Computed values

crystal  symmetry  system  theory  remark  result  experiment
trigonal BaSi₂  -  +4.5% [112̄0]/[0001] shear strain  MACE-MPA-0 (machine-learned potential)  without LO-TO splitting  top optical phonon 354 cm⁻¹  BaSi2 (orthorhombic, Pnma): highest zone-centre phonon = 486 cm⁻¹ (film, Raman microscopy)
GaAlP2  P-4m2  at 1.5 GPa  r2SCAN meta-GGA  -  volume 20.1 Å³ per atom  -
HfO₆SnSr₂  I4/m, #87  under biaxial strain of -1% in the (001) plane  DFT (PBEsol)  -  computed band gap 4.31 eV  -
PbS₄Sc₂  Pnma, #62  uniaxial [001] strain of +1%  DFT (PBE)  -  lattice constant a 11.73 Å; lattice constant b 3.769 Å; lattice constant c 13.89 Å; density 4.600 g/cm³; mean distance to the nearest neighbour 2.647 Å; shortest distance from Sc to its first shell of neighbours 2.563 Å  PbS4Sc2 (Pnma): a = 11.659, b = 3.753, c = 13.693 Å (diffraction, on the paper's own axes); unstrained PbS4Sc2 (orthorhombic): density = 4.711 g/cm³ (X-ray density)
As₂Ga₃P  P3m1, #156  uniaxial [11̄00] strain of -3%  MACE-MPA-0 (machine-learned potential)  -  energy relative to the unstrained cell 6.299 meV/atom; uniaxial stress, positive in tension -2.914 GPa  -
SnGeSi2O8  Cmmm  at 10 GPa  DFT (PBEsol)  -  volume 8.9 Å³ per atom  -
MoSeTe  R3m, #160  +1.5% [11̄00]/[0001] shear strain  PBE+D3(BJ)  doubtful  mean electron mass 0.54 electron masses  -
In2As2AlP5  R3m  -  DFT (PBE)  -  density of states within about 0.2 eV of the Fermi level 0.136 states/eV per atom  -
AgCo  P2/m, #10  -  MACE-MPA-0 (machine-learned potential)  without LO-TO splitting  top optical phonon 227 cm⁻¹  -
Cd4Hg2STe5  P3m1  -2% uniaxial strain along [0001]  DFT (PBE)  -  lattice constant a 4.645 Å; lattice constant c 22.14 Å; density 6.106 g/cm³; mean distance to the nearest neighbour 2.783 Å; shortest distance from Cd to its first shell of neighbours 2.552 Å; longest distance from Cd to its first shell of neighbours 2.847 Å  -
GeInPd₂  C222, #21  at p = 2.5 GPa  r2SCAN meta-GGA  -  longest distance from Pd to its first shell of neighbours 2.996 Å; change in volume -2.249 %  -
Al₂HfO₆Sr  I4̄2m, #121  -  DFT (PBE)  -  computed smallest direct gap 3.290 eV  -
B1 FRb  -  -  SevenNet-0 (machine-learned potential)  -  energy relative to the Pm-3m structure -100.2 meV/atom  -
Cd2ZnSe3  P3m1  +1.5% biaxial strain in the (11-20) plane  DFT (PBEsol)  -  lattice constant a 4.217 Å; lattice constant c 21.07 Å; density 5.479 g/cm³; mean distance to the nearest neighbour 2.551 Å; shortest distance from Zn to its first shell of neighbours 2.460 Å; longest distance from Zn to its first shell of neighbours 2.547 Å  -
BaHfO₆Ti₂  P4/mmm, #123  -  r2SCAN meta-GGA  -  lattice constant a 3.926 Å; lattice constant c 7.687 Å; density 7.114 g/cm³; mean distance to the nearest neighbour 2.073 Å; shortest distance from O to its first shell of neighbours 1.833 Å; longest distance from O to its first shell of neighbours 2.011 Å  -
W4MoN5  Amm2  +2% uniaxial strain along [010], other dimensions held  DFT (PBE)  -  mean distance to the nearest neighbour 2.199 Å; shortest distance from Mo to its first shell of neighbours 2.221 Å; longest distance from Mo to its first shell of neighbours 2.245 Å  -
ordered Mg₀.₅Cd₀.₅Cl₂  -  freestanding sheet  PBE+D3(BJ)  -  electron affinity 3.99 eV  -
MnPdPt₂  P4mm, #99  -  MACE-MPA-0 (machine-learned potential)  -  elastic constant C44 90.91 GPa  -
GeSi₁₃  R3, #146  -  r2SCAN meta-GGA  -  transverse speed of sound in a polycrystal 5.157 km/s; elastic Debye temperature 621.9 K  -
BaHf₂O₆Sr  P4/mmm, #123  -  r2SCAN meta-GGA  -  energy of formation -3.74 eV per atom  -
Al₃GaIn₂P₆  Cm, #8  uniaxial [010] strain of +2%  HSE06@PBE  -  computed smallest direct gap 2.240 eV  -
BIn₃N₄  P3m1, #156  -  GFN1-xTB (tight binding)  -  lowest optical phonon at the zone centre (negative if imaginary) -323.6 cm⁻¹  -
ordered AlP₀.₅As₀.₅  R3m, #160  -  r2SCAN meta-GGA  -  hole mass (harmonic mean over directions) 0.308 m_e; shear modulus (Hill average) 48.19 GPa; Young's modulus (Hill average) 121.1 GPa; energy relative to the P3m1 structure -0.61 meV/atom  -
Cr₆Ge₅P  R32, #155  -  DFT (PBE)  doubtful: it includes the strain energy of another functional's geometry  energy of formation 0.02 eV per atom  -